[MS2] 6H-PbI2 [P3m1, trigonal]: theoretical energy band gap = 2.48 eV; vs experiment: PbI2 (hexagonal, P-3m1): band gap = 2.32 eV (298 K)
[HSE06] Cs2Rb2KNa3S4 [Fmm2]: theoretical energy band gap = 3.31 eV
[TASK] NbKO3 [Amm2, orthorhombic], (001)-plane biaxial strain: +1.2%: theoretical energy band gap = 2.91 eV
[HSE06] GaB2P3 [P3m1, trigonal], (0001)-plane biaxial strain: +0.8%: theoretical energy band gap = 0.85 eV
[N12] ordered Ba0.5Sr0.5MoO4 [Pm, monoclinic], (100)-plane biaxial strain: +1.6%: theoretical energy band gap = 3.90 eV; vs experiment: Ba0.5Sr0.5MoO4 (alloy, I41/a): band gap = 4.71 eV (nanostructure, UV-visible absorption)
[HSE06] MgZn3O4 [P-4m2], +2% biaxial strain in the (001) plane: theoretical energy band gap = 2.88 eV; vs experiment: Mg0.25Zn0.75O (alloy, wurtzite, P63mc): band gap = 3.8 eV (film, 300 K, optical absorption)
[HISS] MoHgInF6 [P312]: theoretical energy band gap = 2.32 eV
[PBEsol] kesterite SnCu2MgSe4, +1.5% [110]/[001] shear strain: theoretical energy band gap = 0.00 eV
[LC-ωPBE] Se [C2/m, monoclinic]: theoretical energy band gap = 4.76 eV; vs experiment: Se (P3121): band gap = 1.8 eV (298 K)
[PBEsol] tialite (TiAl2O5), +2% uniaxial strain parallel to [001]: theoretical energy band gap = 3.09 eV
[DD-r2SCANH] rhombohedral BN: theoretical energy band gap = 6.37 eV; vs experiment: optical gap = 5.95 eV (3-layer polytype, 8 K, micro-photoluminescence)
[HSE06] LuLiRb2F6 [Fm-3m, cubic], lattice fixed to that of Rb2LiScF6: theoretical energy band gap = 9.35 eV
[PBEsol+DMFT] HoCo3B2 [P6/mmm] (remark: 4f levels left out): theoretical energy band gap = 0.00 eV
[MVS] LiTaIrAl [F-43m]: theoretical energy band gap = 1.02 eV
[HSE06] AlGa5P3N3 [P3m1, trigonal]: theoretical energy band gap = 0.00 eV
[TASK] SnSi5 [I-4m2], +3% uniaxial strain along [001]: theoretical energy band gap = 0.66 eV
[r2SCAN+rVV10] Ga3PN2 [Cmc21, orthorhombic], lattice fixed to that of Ga3AsN2: theoretical energy band gap = 1.96 eV
[PBEsol+D3(BJ)] Au4AgBa2Sb3 [P-4m2, tetragonal]: theoretical energy band gap = 0.00 eV
[HSE06] 27R-SiC [R3m, rhombohedral]: theoretical energy band gap = 2.93 eV; vs experiment: SiC (4H, P63mc): band gap = 3.26 eV (indirect)
[HSE12s] VNi [P21/m], +0.8% uniaxial strain along [010]: theoretical energy band gap = 0.00 eV
[r2SCAN+SOC] Al4Pt2Ru [R-3m, rhombohedral], +1% uniaxial strain parallel to [0001]: theoretical energy band gap = 0.00 eV
[HSE06] ZnAgCdPt [P4mm, tetragonal] (remark: doubtful: it relaxed to a cell whose proportions differ from the given one's by over 8%): theoretical energy band gap = 0.00 eV
[r²SCAN] Sr2TaNbO7 [Cm]: theoretical energy band gap = 4.71 eV
[evGW0@r2SCAN] Rb2SF4Cl2 [I4/m, tetragonal]: theoretical energy band gap = 4.92 eV